Computed values

crystal  symmetry  case  theory  remark  result  experiment
monoclinic ZnCd2MgTe4  Cm, no. 8  -  GGA-PBEsol  -  cell volume per atom 32.4 Å³ per atom  -
AlB3N2P2  Imm2  -  PBE+D3(BJ)  -  ΔEf -0.21 eV per atom  -
2H-CuAlO2  P63/mmc  -  PET-OMat-S (machine-learned potential)  -  cell volume per atom 10.2 Å³ per atom  volume 9.99 Å³/atom (diffraction)
orthorhombic Pb2Cs2ClBr5  Fmm2, no. 42  biaxial ε∥ = -2.4%, (010) plane  r²SCAN  -  calculated lowest direct band-gap energy E_dir 2.071 eV  -
tetragonal AlInSb2  P-4m2, no. 115  biaxial ε∥ = -0.75%, (001) plane  HSE06@PBE  -  calculated energy gap 0.90 eV  -
In2Ga2P3As  Pm  -  GGA-PBEsol  -  average Ga-site bond length (4 nearest neighbors) 2.425 Å  -
cubic indium nitride (InN)  F-43m, no. 216  +1.5% uniaxial deformation along [110]  PET-OMat-S (machine-learned potential)  -  lowest q = 0 optical phonon frequency ν_opt (minus sign if imaginary) 425.7 cm⁻¹  -
monoclinic BiSbSe3  C2, no. 5  -  WC  doubtful: the gap is so narrow that the bands may be inverted  direction-averaged hole mass mh (harmonic mean) 0.514 m0  -
Mo2NbN3  P-3m1  -  PW91  -  calculated energy gap 0.00 eV  -
monoclinic PtCo2FeB4  Pm, no. 6  -  PET-OMat-S (machine-learned potential)  without LO-TO splitting  highest Γ-point phonon frequency 673 cm⁻¹  -
hexagonal niobium phosphide (NbP)  P6_3/mmc, no. 194  -  GGA-PBE  -  DOS near EF (about ±0.2 eV) 0.416 states/eV per atom; Fermi-surface average of vF 3.620 10⁵ m/s  -
tetragonal GaTlSeTe  P4/mbm, no. 127  -  LDA  -  ΔEf -0.43 eV per atom  -
orthorhombic AuRbSe  Cmcm, no. 63  biaxial ε∥ = +1.6%, (100) plane  GGA-PBEsol  -  direction-averaged hole mass mh (harmonic mean) 0.756 m0; elastic strain energy 1.727 meV per atom; mean in-plane normal stress in the tension-positive convention 0.537 GPa  -
cubic CuCo  Pm-3m, no. 221  -  r²SCAN  doubtful: it includes the strain energy of another functional's geometry  ΔE relative to Cmmm 156.8 meV per atom  -
Fe2Si3  P-4c2  +1.5% biaxial strain in the (001) plane  GGA-PBEsol  -  cell volume per atom 11.9 Å³ per atom  -
monoclinic VTiSiGe  Pm, no. 6  biaxial ε∥ = -1.6%, (010) plane  PET-MAD-S 1.6 (machine-learned potential)  -  cell volume per atom 14.1 Å³ per atom  -
orthorhombic NiPtGe2  Pmn2_1, no. 31  biaxial ε∥ = +1%, (001) plane  r2SCAN+rVV10  -  DOS near EF (about ±0.2 eV) 0.300 states/eV per atom  -
AsInS2Te  Imm2  -  HSE  doubtful: the step to a band edge, which was taken from another method's bands, may not hold here  calculated lowest direct band-gap energy E_dir 0.633 eV  -
rocksalt lithium chloride  -  pressurized to 4.5 GPa  GW (G0W0@PBE)  -  calculated energy gap 9.55 eV  LiCl (Fm-3m) at ambient pressure: optical gap 8.6 eV (lowest absorption peak)
rhombohedral InScO3  R3c, no. 161  -  GGA-PBEsol  -  cell volume per atom 12.2 Å³ per atom  -
rhombohedral Co3Fe4  R-3m, no. 166  pressurized to 2.5 GPa  PW91  -  DOS near EF (about ±0.2 eV) 1.297 states/eV per atom; spin polarisation in the vicinity of the Fermi level -40.89 %; maximum local spin moment 2.456 μB  -
Sb2STe2  -  sheet, -1.2% biaxial strain in its plane  PBE0@PBE  -  calculated lowest direct band-gap energy E_dir 2.091 eV  -
Sn3Se5S  -  2D slab  GGA-PBE  -  effective mass of electrons 0.34 m0  -
monoclinic W3TaSe5Te3  Pm, no. 6  -  revTPSS  doubtful: it includes the strain energy of another functional's geometry  ΔEf -0.43 eV per atom  -
trigonal SnSi4C5  P3m1, no. 156  -  SevenNet-l3i5 (machine-learned potential)  -  stiffness matrix element C44 94.97 GPa  -
tetragonal FeCuOTe  P4/nmm, no. 129  -  GGA-PBE  -  magnetic moment 0.90 Bohr magnetons per atom  -
rhombohedral AlGa4P4As  R3m, no. 160  -  GGA-PBEsol  -  direction-averaged hole mass mh (harmonic mean) 0.217 m0  -
tetragonal ZrSr2N2F2  I4/mmm, no. 139  pressurized to 10 GPa  GGA-PBEsol  -  lattice parameter along the a axis 4.201 Å; unit cell dimension c 12.05 Å; density 5.193 g/cm³; mean nearest-neighbour (NN) spacing 2.191 Å; average Zr-site bond length (6 nearest neighbors) 2.124 Å  -
MoRu3  P3m1  -  r²SCAN  -  DOS near EF (about ±0.4 eV) 0.883 states/eV per atom  -
trigonal Sn2GeTe3  P-3m1, no. 164  biaxial ε∥ = -1%, (0001) plane  MACE-MPA-0 (machine-learned potential)  -  elastic strain energy 1.043 meV per atom; mean in-plane normal stress in the tension-positive convention -0.549 GPa  -
Sn  Fm-3m  -  GGA-PBE  -  cell volume per atom 28.0 Å³ per atom  Sn (I41/amd): volume 27.06 Å³/atom (298 K, diffraction)
matlockite PbFCl  -  -3% uniaxial deformation along [001]  PET-OMAD-S (machine-learned potential)  -  cell volume per atom 19.7 Å³ per atom  unstrained PbFCl (P4/nmm): volume 20.40 Å³/atom (diffraction)